First-principles data

Experiment gives Al2 Ga1 N3 (alloy, P63mc) a band gap of 4.87 eV (film, optical transmittance and reflectance). Calculations on an O dopant on a N site (site 5 of 6) in Al2 Ga1 N3 [P3m1] (sublattice concentration 1/24) with GGA-PBE yield a calculated widest gap near the Fermi level of 2.350 eV and a calculated gap between filled and empty levels of 0.000 eV.

Calculations on a Mn dopant on a Cu site (site 2 of 2) in Cd1 Cu2 Se4 Si1 [I-4] (dopant: Mn, 25%) with PBE0 (remark: doubtful: the moment doesn't fit the electron count, so bands are partly filled on this k-mesh) yield a calculated widest gap near the Fermi level of 1.321 eV, a calculated gap between filled and empty levels of 0.000 eV, a net spin moment of the cell of 4.25 μB and a largest spin moment on one atom of 4.292 μB.

With GGA-PBE, we obtain for ordered Si1.5Ge1.5N4 [Pm] a calculated widest gap near the Fermi level of 3.080 eV and a calculated gap between filled and empty levels of 3.080 eV.

With MS2, we obtain for Ge1 O4 Ti1 [C2/c] a calculated widest gap near the Fermi level of 3.020 eV and a calculated gap between filled and empty levels of 3.020 eV.

When O2 Zr1 (phase not stated) is measured, the band gap is 5.8 eV (indirect). Calculations on O2 Zr1 [Pca21] with HSE06@PBE yield a calculated widest gap near the Fermi level of 5.919 eV and a calculated gap between filled and empty levels of 5.919 eV.

Experiment gives undoped GeO2 (hexagonal, quartz type, P3121) a band gap of 6.6 eV. Calculations on an Al dopant on a Ge site in alpha-quartz GeO2 (dopant: Al, 11.1%) with optB88-vdW yield a calculated widest gap near the Fermi level of 3.092 eV and a calculated gap between filled and empty levels of 0.052 eV.

As measured, undoped C1 Si1 (phase not stated) has a band gap of 2.86 eV (single crystal, 300 K, optical absorption). With PBEsol+D3(BJ), we obtain for a B dopant on a Si site in C1 Si1 [I-4m2] (12.5% B-doped, under +1% (001) epitaxial strain) a calculated widest gap near the Fermi level of 0.599 eV and a calculated gap between filled and empty levels of 0.000 eV.

With GFN1-xTB (tight binding), we obtain for a N dopant on a S site (site 1 of 4) in ordered W0.25Mo0.75S2 [Pmm2] (sublattice concentration 1/16) a calculated widest gap near the Fermi level of 0.254 eV and a calculated gap between filled and empty levels of 0.000 eV.